Calculated properties

At the HSEsol level, Ga5P2AsSb2 [I-4m2, No. 119] shows a calculated minimum direct band gap of 0.961 eV.
At the LAK level, Ga2Al3PAs4 [Imm2, No. 44] shows a calculated minimum direct band gap of 2.032 eV.
According to HSEsol, C2HgN2Se2 [P21/c, No. 14] (-2% uniaxial strain along [010]) has a calculated minimum direct band gap of 3.282 eV.
According to rev-vdW-DF2, C6H12N2O8 [P-1, No. 2] has a calculated minimum direct band gap of 3.646 eV.
At the DD-r2SCANH level, CH3SiNO [Pnma, No. 62] (at 4 GPa) shows a calculated minimum direct band gap of 8.626 eV.
According to HSE06, Hg3Zn5S6Se2 [P3m1] (+0.8% biaxial strain in the (0001) plane) has a calculated minimum direct band gap of 0.776 eV.
According to DD-r2SCANH, Al3SbO7 [R3m, No. 160] has a calculated minimum direct band gap of 5.359 eV.
At the r2SCAN0 level, Li2AuTaSe2S2 [Fmm2, No. 42] shows a calculated minimum direct band gap of 2.885 eV.
Measurements on unstrained GeBi2Te4 (R-3m) find a band gap of 0.2 eV (0 K). According to rVV10, GeBi2Te4 [R-3m, No. 166] (-3.6% uniaxial strain along [11-20], other dimensions held) has a calculated minimum direct band gap of 0.382 eV.
At the mTASK level, C7H4Br2S [P21/m, No. 11] shows a calculated minimum direct band gap of 1.988 eV.
According to r2SCAN, MgHg3S4 [R3m, No. 160] (+2.4% biaxial strain in the (0001) plane) has a calculated minimum direct band gap of 0.291 eV.
According to r2SCAN, Al2TiO5 [Pnnm, No. 58] (at 5 GPa) has a calculated minimum direct band gap of 4.253 eV.
According to CAM-B3LYP, YLuIn2O6 [P-3m1] has a calculated minimum direct band gap of 6.800 eV.
At the evGW@r2SCAN level, C12H24N2S2 [P-1] shows a calculated minimum direct band gap of 5.441 eV.
At the PBEsol level, ScHI2 [R3m, No. 160] shows a calculated minimum direct band gap of 2.201 eV.
According to HSE06, LaAlB2O6 [R-3, No. 148] has a calculated minimum direct band gap of 7.287 eV.
According to HSE06+D3, AuCl3 [P21/c] has a calculated minimum direct band gap of 2.711 eV.
According to HSE06, AuScSe2 [P3m1, No. 156] has a calculated minimum direct band gap of 1.761 eV and a hole effective mass (harmonic mean over directions) of 0.481 m₀.
According to LDA, HfSe3 [P21/m, No. 11] has a calculated minimum direct band gap of 0.516 eV.
According to HSE06, HgMg2S2Te [P3m1, No. 156] (+1% uniaxial strain along [0001]) has a calculated minimum direct band gap of 0.360 eV, a strain energy of 0.526 meV per atom and an axial stress under uniaxial loading (tensile positive) of 0.662 GPa.
When CuCNS (rhombohedral beta-CuCNS, R3m) is measured, the smallest direct gap is 3.84 eV (film, UV-vis absorption). According to HSEsol, β-CuCNS [R3m] (-1% biaxial strain in the (10-10) plane) has a calculated minimum direct band gap of 3.425 eV.
According to evGW0@r2SCAN, SeO3 [P-421c] (at 4 GPa) has a calculated minimum direct band gap of 5.562 eV.
At the r2SCAN+D3(BJ)-ATM level, C10H14MgN4O8 [P-1, No. 2] (+0.75% biaxial strain in the (001) plane) shows a calculated minimum direct band gap of 3.567 eV.
According to evGW0@r2SCAN, Ba4Sr3MgGe4 [Pm, No. 6] has a calculated minimum direct band gap of 0.247 eV.